First-principles data

* CuPSiZr [P4/nmm, No. 129], neutral P interstitial (P(i)), 32-atom cell, from the pure elements: LDA (remark: doubtful: it includes the strain energy of another functional's geometry) defect formation enthalpy ΔHf 3.2 eV
* CdO6Sn2Zn [R3, No. 146], Si dopant on a Sn site (SiSn) (site 1 of 2), 1 in 8: GGA-PBEsol cell parameter a 5.348 Å, c-axis lattice parameter 14.44 Å, average nearest-neighbor distance at the 6-coordinate dopant site 1.832 Å, relative change in mean atomic volume -2.311 %
* TaSiC2 [P63mc], Sb substituting for Ta, 25% Sb: GGA-PBE electronic DOS in a window of about ±0.4 eV centered on the Fermi energy 0.252 states/eV per atom
* MgSnN2 [R3m], (11-20) surface, 5.1 Å film: GGA-PBEsol E_surf 1.5 J/m^2
* hcp elemental silver [P63/mmc, No. 194], (11-20) surface plane, 8.6 Å film: GGA-PBEsol E_surf 1.2 J/m^2 [observed: Ag (Fm-3m): mean surface energy = 1.14 J/m² (crystal-vapour)]
* C3Ge4Si [P-43m, No. 215]: GGA-PBE density 5.043 g/cm3, mean distance to the closest neighbouring atom 2.096 Å, cell parameter a 4.888 Å, mean nearest-neighbour (NN) distance of silicon for a coordination number of 4 2.262 Å, mean nearest-neighbour (NN) distance of germanium for a coordination number of 4 2.120 Å
* tetradymite-type Sb2SeTe2 [R-3m, No. 166], two-dimensional (2D) nanosheet, 2 layers: HSEsol calculated smallest direct gap 0.633 eV [observed: bulk Sb2SeTe2 (R-3m): band gap = 0.34 eV (296 K, optical transmission)]
* ilmenite-type zinc metasilicate [R-3, No. 148], neutral antisite Si on the Zn sublattice (SiZn), 40-atom cell: GGA-PBE average outward movement of the atoms coordinating the defect site -0.075 Å, greatest distance moved by any host atom 0.211 Å
* silicon nitride (Si3N4), (0001)-oriented film, about 7 Å thick, with P for the outermost N: LDA calculated smallest direct gap 1.656 eV
* AlIn2P2Sb [Imm2, No. 44], (0 1 0) surface plane, 10.6 Å film: GGA-PBEsol mean distance to the closest neighbouring atom 2.517 Å, geometric slab thickness excluding atomic radii 9.240 Å, minimum nearest-neighbour distance 2.397 Å
* AlGaO3 [Cm, No. 8]: HSE06@PBE calculated VBM–CBM gap 4.7 eV [observed: AlGaO3 (alloy, R-3c): band gap = 6.45 eV (film, XPS energy-loss onset)]
* O6PbSrTi2 [I-42m, No. 121]: GGA-PBEsol (remark: doubtful: the cell and its end members may not have kept one structure) SrTiO3–PbTiO3 mixing energy (I4/mcm endmembers as reference) -0.729 meV per atom
* Al4MgO8Zn [Cm, No. 8], neutral O vacancy (VO) (site 4 of 8), 28-atom cell, from the pure elements: MACE-MPA-0 (machine-learned potential) defect formation enthalpy ΔHf 4.7 eV
* In4P3Sb [P-43m, No. 215]: LAK calculated VBM–CBM gap 0.6 eV
* c-silicon, substitutional P atom (PSi), 1 in 54: GGA-PBE (remark: doubtful) cell spin magnetic moment 0.009 μB, largest single-site spin moment (m_max) 0.000 μB
* Mg3ZnO4 [R-3m], (11-20) surface, 6.0 Å film: r²SCAN valence band maximum below the vacuum level 5.0 eV
* O8SiSnTi2 [I-4m2, No. 119]: GGA-PBEsol formation energy from the elements -2.5 eV atom⁻¹
* NiO6Sr2Te [I4/m, No. 87], K dopant on a Sr site (KSr), 1 in 10: r²SCAN (remark: not the ground state; doubtful: the moment doesn't fit the electron count, so bands are partly filled on this k-mesh) cell spin magnetic moment 10.85 μB, largest single-site spin moment (m_max) 1.734 μB
* CdCl2-type CoCl2 [R-3m], sheet, 1 layer: HSE03 calculated VBM–CBM gap 3.9 eV [observed: CoCl2 (R-3m): band gap = 3.9 eV (film, 1 layer, scanning tunnelling spectroscopy at low temperature)]
* GeSi2O6 [C2/c]: WC (remark: doubtful: it includes the strain energy of another functional's geometry) formation energy from the elements -2.4 eV atom⁻¹
* In3GaO6 [R3], neutral F interstitial, 40-atom cell, from the pure elements: RPBE (remark: doubtful: it includes the strain energy of another functional's geometry) defect formation enthalpy ΔHf 1.6 eV
* CN2NbTi2 [Immm, No. 71], (0 0 1) surface plane, 18.3 Å film: WC electronic DOS in a window of about ±0.2 eV centered on the Fermi energy 0.410 states/eV per atom
* CFe8Sn3Ti4 [Pm-3m, No. 221]: LDA formation energy from the elements -0.2 eV atom⁻¹
* C49 TiSi2 [Cmcm], (001) surface, 5.3 Å film: PET-MAD-S 1.6 (machine-learned potential) E_surf 1.9 J/m^2